Calculated properties

Pb₃S₂I₂ in R-3m | HSE06 | calculated smallest direct gap: 1.55 eV | calculated energy gap including spin-orbit interaction: 0.94 eV
scheelite-type KTcO4 in I41/a | HSE06 | calculated smallest direct gap: 4.77 eV
La2MgGeO6 in Fm-3m | HSE06 | calculated smallest direct gap: 4.72 eV
Cs3NaSe2 in Cmcm | HSE06 | calculated smallest direct gap: 2.54 eV
Ga₂SnSiS₆ in P1 | HSE06 | calculated smallest direct gap: 3.35 eV
delafossite CuGaO2 in R-3m | HSE06 | calculated smallest direct gap: 3.82 eV [expt.: CuGaO2 (Pna21): band gap 1.47 eV (powder, diffuse reflectance absorption edge)]
La₂(O₂)₃ in Pm-3 | r²SCAN | calculated smallest direct gap: 2.70 eV
SrSiS3 in Cmce | HSE06 | calculated smallest direct gap: 4.22 eV